Calculated properties

ZnMn4Se8 (zinc manganese selenide) [F-43m] by r2SCAN + SOC => spin contribution to the magnetization 0.57 T
TaCo4Pd intermetallic [F-43m] by r2SCAN + SOC => spin contribution to the magnetization 0.98 T
MgTi5Mn4 [P4/mmm] by r2SCAN + SOC => spin contribution to the magnetization 0.15 T
Ta3Fe3N [Fd-3m] by r2SCAN + SOC => spin contribution to the magnetization 0.88 T
WMnRu2 [Fm-3m] by r2SCAN + SOC => spin contribution to the magnetization 0.97 T
MnCo5Ga4 intermetallic [P4/mmm] by r2SCAN + SOC => spin contribution to the magnetization 0.48 T
MgMn2Ga2 intermetallic [P4/mbm] by r2SCAN + SOC => spin contribution to the magnetization 1.00 T
VIrAl2 intermetallic [Fm-3m] by r2SCAN + SOC => spin contribution to the magnetization 0.58 T
LiMgPdSn-type MnFeCoSi by r2SCAN + SOC => spin contribution to the magnetization 1.08 T [observed: saturation moment per atom 1.025 μB (5 K, SQUID magnetometry)]
Ca2(O2)F5 [Cmmm] by r2SCAN + SOC => spin contribution to the magnetization 0.08 T
CoMn2Te4 (cobalt manganese telluride) [Fd-3m] by r2SCAN + SOC => spin contribution to the magnetization 0.34 T
AuCr4S8 (gold chromium sulfide) [F-43m] by r2SCAN + SOC => spin contribution to the magnetization 0.46 T
Cr2GeS4 [Fd-3m] by r2SCAN + SOC => spin contribution to the magnetization 0.51 T
Rh2NbIn intermetallic [Fm-3m] by r2SCAN + SOC => spin contribution to the magnetization 0.22 T
VRuRhAl intermetallic [F-43m] by r2SCAN + SOC => spin contribution to the magnetization 0.21 T
Co3Ni intermetallic [P-6m2] by r2SCAN + SOC => spin contribution to the magnetization 1.67 T
HfCoNiAl [F-43m] by r2SCAN + SOC => spin contribution to the magnetization 0.41 T
Fe2CoSn intermetallic [F-43m] by r2SCAN + SOC => spin contribution to the magnetization 1.40 T
LaCr2Al20 intermetallic [Fd-3m] by r2SCAN + SOC => spin contribution to the magnetization 0.09 T
cubic CuTi2S4 by r2SCAN + SOC => spin contribution to the magnetization 0.07 T
K3Li2NbF9 (potassium lithium niobium fluoride) [P-3m1] by r2SCAN + SOC => spin contribution to the magnetization 0.06 T
LiEu4(CN2)3I3 [P63/mmc] by r2SCAN + SOC => spin contribution to the magnetization 0.97 T
Eu2H3Br [P-3m1] by r2SCAN + SOC => spin contribution to the magnetization 1.61 T
Fe2AlSi [Fm-3m] by r2SCAN + SOC => spin contribution to the magnetization 0.10 T
TiFe4Rh intermetallic [F-43m] by r2SCAN + SOC => spin contribution to the magnetization 1.53 T
ZrCrFe intermetallic [Amm2] by r2SCAN + SOC => spin contribution to the magnetization 0.23 T
HfMoFe4 intermetallic [F-43m] by r2SCAN + SOC => spin contribution to the magnetization 1.36 T
Ti3VGa2 intermetallic [Cmmm] by r2SCAN + SOC => spin contribution to the magnetization 0.08 T
Y2Co3Si [P63/mmc] by r2SCAN + SOC => spin contribution to the magnetization 0.43 T
Ti2Mn3Sb2 (titanium manganese antimonide) [R3m] by r2SCAN + SOC => spin contribution to the magnetization 0.64 T
Zr3FeRh2 intermetallic [P4/mmm] by r2SCAN + SOC => spin contribution to the magnetization 0.11 T
Mn3Ni12Ga intermetallic [P4/mmm] by r2SCAN + SOC => spin contribution to the magnetization 1.14 T